CsOH·2H2O [Pca2_1]
functional: DFT (r2SCAN)
volume: 11.2 Å³ per atom
observed: volume = 11.31 Å³/atom (diffraction)